Computed values

crystal; space group; system; method; remark; result; experiment
LaYAl2O6; R32, #155; -; PBEsol; doubtful: it includes the strain energy of another functional's geometry; heat of formation -3.4 eV per atom; -
Si5GeAs3P3; -; ultrathin sheet; PBE; -; E_mix (reference: Ge2AsP and Si2AsP sheets of the same type) 4.195 meV atom⁻¹; -
Cr2Tl; I4/mmm, #139; neutral V_Tl, 27-atom supercell; AM05; -; N(E) within ~0.4 eV of E_F 0.968 states/eV per atom; -
SnGeSb4Te8; P-1, #2; neutral Ge_Sb (site 2 of 2), 28-atom supercell; PBEsol; -; "mean radial displacement of the defect's first coordination shell (positive outward) -0.101 Å; maximum displacement of a host atom from its unrelaxed position 0.164 Å"; -
rock-salt baria (110) surface; -; d_slab = 9.9 Å; HSE06@PBE; -; theoretical E_gap 2.6 eV; bulk BaO (Fm-3m): band gap = 3.95 eV
GaAlNAs (11-20) surface; R3m, #160; d_slab = 3.5 Å; PBE; -; theoretical E_gap 2.1 eV; -
CrSi2-type niobium digermanide (0001) surface; -; d_slab = 9.1 Å; r2SCAN; doubtful: it includes the strain energy of another functional's geometry; surface formation energy 1.9 J m⁻²; -
Li2Ga2SeS3; Cm, #8; -; r2SCAN; doubtful: it includes the strain energy of another functional's geometry; heat of formation -1.0 eV per atom; -